DFT results

Sr2CuWO6 (I4/m)
functional: TPSS
largest spin moment on one atom: 0.643 μB
lab value: ordered moment 0.57 μB (for Cu, 3 K, high-flux neutron powder diffraction)

VP2O7 (P21)
functional: PBE+U
largest spin moment on one atom: 1.015 μB

FeNbO4 (Cmmm)
functional: PBEsol+U
largest spin moment on one atom: 4.279 μB

Cr3S4-type Co3Se4
functional: HSE06
largest spin moment on one atom: 1.149 μB

orthorhombic CrSBr (Pmmn), nanosheet, 1L
functional: HSE06
largest spin moment on one atom: 3.091 μB

rhombohedral GeCr2SiTe6 (R3), nanosheet, 2-layer-thick film
functional: HSEsol
largest spin moment on one atom: 3.312 μB

rhombohedral Ga2AlTiO6 (R3)
functional: PBEsol
largest spin moment on one atom: 0.828 μB
energy of mixing from TiAl3O6 and TiGa3O6 in the R3 structure: 4.221 meV/atom

monoclinic Mn2Na6C2AsPO14 (Pm)
functional: PBEsol
largest spin moment on one atom: 4.365 μB
energy of mixing from Na3MnCPO7 and Na3MnCAsO7 in the P21/m structure: 1.780 meV/atom

FeSc2S4 (Fd-3m)
functional: PBEsol
largest spin moment on one atom: 3.271 μB

orthorhombic VHf2CN2 (Imm2), (010) face, t_film = 6.6 Å
functional: PBEsol
remark: doubtful
largest spin moment on one atom: 0.980 μB

CdCl2-type CoCl2, nanosheet, 4-layer-thick film
functional: rev-vdW-DF2
largest spin moment on one atom: 2.482 μB

rhombohedral ZnMnO3 (R32)
functional: r2SCAN
largest spin moment on one atom: 2.425 μB